Simulation summary

Al2O6SnZn (R3); MACE-MPA-0 (machine-learned potential); lowest optical phonon at the zone centre (negative if imaginary): 135.5 cm⁻¹
CNP2V4 (P-3m1); r2SCAN; resistivity from phonons at 300 K (in the basal plane): 40.33 μΩ cm; resistivity from phonons at 300 K (along c): 38.88 μΩ cm; electron-phonon coupling constant λ: 0.695; electrons' mean free path at 300 K: 3.014 nm
RuTi3 (Cmcm); r2SCAN; electron-phonon coupling constant λ: 0.552; electrons' mean free path at 300 K: 3.694 nm
Ag2SiTe4Zn (I-4); PET-OMat-S (machine-learned potential); elastic constant C44: 21.88 GPa; highest zone-centre vibration of the computed cell: 321.1 cm⁻¹; Poisson's ratio (Hill average): 0.330; longitudinal speed of sound in a polycrystal: 3.356 km/s; transverse speed of sound in a polycrystal: 1.691 km/s; elastic Debye temperature: 180.2 K
magnesium titanate (Pm-3m); AFQMC; bulk modulus: 208 GPa; vs experiment: MgTiO3 (R-3): bulk modulus 161 GPa (single crystal, high-pressure single-crystal X-ray diffraction)
AuCl3Li4 (Pm-3m); PBEsol; lowest optical phonon at the zone centre (negative if imaginary): 15.96 cm⁻¹; mean electronic relative permittivity: 4.207; long-wavelength refractive index (mean over directions): 2.051; birefringence (extraordinary less ordinary index): 0.000
Pt3V2Zn (P4/mmm), +1.5% uniaxial strain along [001], other dimensions held; HSE06; calculated band gap: 0.0 eV
ordered Sc0.5In0.125Al0.375N (R3m); DD-r²SCANH; calculated smallest direct gap: 2.389 eV
ordered PbSn0.5Si0.5As2 (I-4), on the lattice of Cd2SnSiAs4; r2SCAN; lowest optical phonon at the zone centre (negative if imaginary): -61.22 cm⁻¹
ordered ZrTe0.25Se0.75 (I4mm); r²SCAN+D3(BJ); density: 6.922 g/cm³; mean distance to the nearest neighbour: 2.766 Å; lattice constant a: 5.171 Å; lattice constant c: 13.09 Å; mean distance from Te to its 5 nearest neighbours: 2.951 Å; mean distance from Se to its 5 nearest neighbours: 2.765 Å
AsCl2Br (P1); GW (G0W0 from r²SCAN); calculated smallest direct gap: 4.122 eV
NaLiGeF6 (P312); r2SCAN; energy of formation: -3.0 eV/atom
ordered Al0.5Ga0.5P0.25As0.5Sb0.25 (P1); HSE06; highest zone-centre vibration of the computed cell: 404.4 cm⁻¹; energy of mixing from Ga4PAs2Sb and Al4PAs2Sb in the I-4 structure: 2.995 meV/atom
chromium disilicide (Fddd); HSEsol; calculated band gap: 0.8 eV; vs experiment: CrSi2 (P6222): band gap 0.35 eV
Mg2Zn3Al (R-3m), +1.6% biaxial strain in the (0001) plane; r2SCAN; lowest optical phonon at the zone centre (negative if imaginary): 71.79 cm⁻¹
AuCdNi2 (P4/mmm); RPA@r²SCAN; energy of formation: 0.0 eV/atom